CsLu₇Se₁₁ (No. 64) by r²SCAN+rVV10 -> a-axis lattice constant 15.807 Å, b-axis lattice constant 13.809 Å, lattice parameter c 19.452 Å; vs observed: a = 15.849, b = 13.858, c = 19.509 Å (293 K, diffraction, on the paper's own axes)
orthorhombic NaBF₄ by optB88-vdW -> a-axis lattice constant 6.788 Å, b-axis lattice constant 6.140 Å, lattice parameter c 6.794 Å; vs observed: a = 6.842, b = 6.272, c = 6.795 Å (293 K, synchrotron powder XRD, on the paper's own axes)
hcp Y (No. 194) by PBEsol -> a-axis lattice constant 3.599 Å, lattice parameter c 5.584 Å; vs observed: a = 3.647, c = 5.732 Å (hexagonal close packed, 298 K, average of several determinations)
beta-PbO₂ by vdW-DF-cx -> a-axis lattice constant 5.008 Å, lattice parameter c 3.432 Å; vs observed: a = 4.946, c = 3.379 Å (rutile)
Pt₂B (No. 194) by r²SCAN-L -> a-axis lattice constant 2.956 Å, lattice parameter c 10.389 Å
1T-TiS2 (P-3m1) by SCAN -> a-axis lattice constant 3.419 Å, lattice parameter c 5.836 Å; vs observed: a = 3.408, c = 5.7 Å (hexagonal)
alamosite (PbSiO₃) by LDA -> a-axis lattice constant 11.038 Å, b-axis lattice constant 6.937 Å, lattice parameter c 12.791 Å, β 119.45 deg; vs observed: a = 11.195, b = 7.037 Å (single crystal, single-crystal X-ray diffraction, on the paper's own axes)
Zn₃P₂S₈ (No. 118) by HSE06+D3 -> a-axis lattice constant 7.690 Å, lattice parameter c 9.030 Å; vs observed: a = 7.823, c = 9.053 Å (diffraction)
Ba₂Cu₃O₄Cl₂ (No. 139) by BEEF-vdW -> a-axis lattice constant 5.591 Å, lattice parameter c 14.465 Å; vs observed: a = 5.519, c = 13.834 Å (single crystal, single-crystal X-ray diffraction)
CsSbS₂ (No. 14) by PBE -> a-axis lattice constant 7.953 Å, b-axis lattice constant 9.916 Å, lattice parameter c 7.217 Å, β 102.25 deg; vs observed: a = 7.715, c = 7.059 Å (structure determination, on the paper's own axes)
skutterudite IrSb₃ by optB88-vdW -> a-axis lattice constant 9.412 Å; vs observed: a = 9.253 Å
chalcopyrite AgInSe2 (I-42d) by PBEsol -> a-axis lattice constant 6.068 Å, lattice parameter c 11.854 Å; vs observed: a = 6.09 Å (chalcopyrite, 300 K)